| Compound | Space group | Case | Theory | Result | experimental value |
|---|---|---|---|---|---|
| Cs3TbF6 | Fm-3m | - | PBEsol | volume 24.3 Å³/atom | volume 23.53 Å³/atom (diffraction) |
| MgCd2Te3 | C222 | C222 order with 13% unlike pairs | PET-MAD-S 1.6 (machine-learned potential) | volume 31.0 Å³/atom | - |
| rhombohedral Au3BiNa2PRb | R3m, no. 160 | - | r2SCAN | calculated band gap 0.58 eV | - |
| tetragonal Al2GaN4Sc | I-4m2, no. 119 | - | optB86b-vdW | hole mass (harmonic mean over directions) 0.440 m_e | - |
| monoclinic IrMnZn4 | C2/m, no. 12 | - | HSE06 | net magnetic moment 0.00 μB/atom | - |
| Ta4SnC2As | P-6m2 | - | r²SCAN+SOC | density of states within about 0.2 eV of the Fermi level 0.357 states/eV per atom | - |
| monoclinic CuF3 | C2/m, no. 12 | shear strain of +1.5% between the [010] and [001] directions | rev-vdW-DF2 | net magnetic moment 0.50 μB/atom | - |
| monoclinic C10H10F6BrN2P | C2/m, no. 12 | - | DSH+SOC | calculated smallest direct gap 7.588 eV | - |